* (110) B1 cadmium oxide surface, thickness t = 9.9 Å: DFT (PBEsol) calculated band gap 0.00 eV [experiment: bulk CdO (Fm-3m): optical gap = 2.3 eV]
* NaLiNb2O6 (R3), neutral Na-on-Nb antisite (site 2 of 2), 40-atom cell: DFT (PBEsol) net spin moment of the cell 3.999 μB, largest spin moment on one atom 0.603 μB
* Pt$_{2}$S$_{2}$SeTe (P3m1), gallium substitutional on platinum (GaPt) (next to 3 S and 3 Te), 25% Ga doping: DFT (r2SCAN) (remark: doubtful: the average over energy may be far from the value at the Fermi level itself, and can even change the other way) density of states within about 0.4 eV of the Fermi level 0.214 states/eV per atom
* wurtzite magnesium oxide: hybrid DFT (HSE06) calculated widest gap near the Fermi level 5.095 eV, calculated gap between filled and empty levels 5.095 eV [experiment: MgO (Fm-3m): band gap = 7.83 eV]
* aluminum nitride, (110) thin film, around 11 angstroms thick, outermost aluminum swapped out for scandium: hybrid DFT (HSE06) calculated band gap 2.36 eV
* BCT-zinc oxide, neutral lithium interstitial ($\mathrm{Li_{i}}$), biaxial ε$_{∥}$ = +3% on (001), 32 atoms/cell: DFT (r2SCAN) calculated widest gap near the Fermi level 1.010 eV, calculated gap between filled and empty levels 0.000 eV [experiment: undoped ZnO (P63mc): band gap = 3.4 eV]
* silver hydride (P3m1), neutral silver vacancy (VAg), supercell size: 36 atoms, chemical potential limit: H-rich: PW91 (remark: doubtful: it includes the strain energy of another functional's geometry) formation energy 0.67 eV
* B$_{4}$N$_{2}$AsP (Pm): SevenNet-0 (machine-learned potential) energy of mixing from B2NP and B2NAs in the R3m structure 2.441 meV/atom